Calculated properties

compound, symmetry, case, experiment, theory, remark, result
Cu2B2SeS3, C2, -, -, an optimally tuned hybrid with spin-orbit coupling, -, calculated band gap 2.73 eV
rhombohedral BiFeO3, R3c, start: r²SCAN, -, G0W0@r2SCAN, -, band gap by G0W0 from r2SCAN 2.85 eV; least direct gap within one spin by G0W0 from r2SCAN 2.92 eV; splitting of the conduction edge between the spins by G0W0 from r2SCAN 0.00 eV; splitting of the valence edge between the spins by G0W0 from r2SCAN 0.00 eV
ZnAlSbTe, R3m, -, -, phonons at Γ and the response to a field (r2SCAN), -, "static permittivity, as AMSET was given it 11.2; polar phonon's effective energy 28 meV"
Ho3Cd8, R-3m, -, -, r2SCAN meta-GGA, -, formation energy -0.31 eV per atom
monoclinic SrMg2Ga2N4, #8, -, -, r2SCANh, -, "electronic permittivity 5.19; lowest optical vibration at Γ 90 cm⁻¹; highest vibration at Γ, with the longitudinal shift 754 cm⁻¹"
rhombohedral Ba3Te2O9, #167, -, -, r2SCAN+rVV10, -, formation energy -2.23 eV per atom
tetragonal SrSnO3, I4/mcm, -, SrSnO3 (Pnma): volume 13.07 Å³/atom (diffraction), r2SCANh, -, volume 13.1 Å³ per atom
sarcopside ferrous phosphate, -, -, -, r2SCAN+U, the magnetic order is undecided, magnetic moment 0.31 μB per atom
rhombohedral CdNi2TeO6, #146, -, -, Boltzmann equation in the hybrid HSE06, without scattering by spins, ratio of the best direction's lattice thermal conductivity to the worst's at 300 K by the Boltzmann equation in HSE06 1.06; lattice thermal conductivity in its worst direction at 300 K by the Boltzmann equation in HSE06 5.42 W/(m K); mean lattice thermal conductivity in HSE06 at 300 K 5.62 W/(m K)
orthorhombic HfSb, #63, -, -, rev-vdW-DF2, -, formation energy -0.55 eV per atom
antiperovskite Tm3InN, -, -, -, r2SCAN+rVV10, -, least plasma energy over polarisations 3.38 eV; ratio of the second-greatest to the greatest of the three principal plasma energies 1; share of sunlight that a flat surface absorbs 52 %; transmittance of daylight through a film 200 nm thick 0.00 %; plasmonic quality −ε1/ε2 at 555 nm 0.00; reflectance at 555 nm 52 %
tetragonal Gd2RuPt, #123, -, -, r2SCAN+rVV10, -, calculated band gap 0.00 eV
trigonal Bi4As2S3, #164, -, -, r2SCAN+rVV10, -, formation energy -0.21 eV per atom
half-Heusler ZrCoSb, #216, -, "thermal conductivity 20 W/(m K) (polycrystal, 300 K, less the electrons' part), thermal conductivity 19 W/(m K) (polycrystal, 295 K)", r2SCAN meta-GGA, -, lattice thermal conductivity along a at 300 K by the Boltzmann equation in r2SCAN 25.85 W/(m K); lattice thermal conductivity along b at 300 K by the Boltzmann equation in r2SCAN 25.85 W/(m K); lattice thermal conductivity along c at 300 K by the Boltzmann equation in r2SCAN 25.85 W/(m K); free path beyond which half of the heat is carried at 300 K by the Boltzmann equation in r2SCAN 42.5 nm; mean lattice thermal conductivity with one isotope of each element at 300 K by the Boltzmann equation in r2SCAN 27.32 W/(m K); share of the heat-carrying phonons' scattering that is by four-phonon collisions at 300 K by the Boltzmann equation in r2SCAN 5.0 %
orthorhombic AuTl2Bi, #63, -, -, r2SCAN+rVV10, -, bulk modulus 28 GPa
Ga2Te2S, Cc, "temperature: 300, mass of: S, mass: 79.0", -, "Boltzmann equation in r2SCAN+rVV10, with S's mass set to 79", -, "mean lattice thermal conductivity at 300 K by the Boltzmann equation in r2SCAN, with one element's mass changed 4.20 W/(m K); lattice thermal conductivity in its best direction at 300 K by the Boltzmann equation in r2SCAN, with one element's mass changed 5.28 W/(m K); lattice thermal conductivity in its worst direction at 300 K by the Boltzmann equation in r2SCAN, with one element's mass changed 3.40 W/(m K); ratio of the best direction's lattice thermal conductivity to the worst's at 300 K by the Boltzmann equation in r2SCAN, with one element's mass changed 1.55; mean lattice thermal conductivity with one isotope of each element at 300 K by the Boltzmann equation in r2SCAN, with one element's mass changed 4.25 W/(m K); mean width of the phonons, as a share of their frequency, at 300 K by the Boltzmann equation in r2SCAN, with one element's mass changed 1.25 %"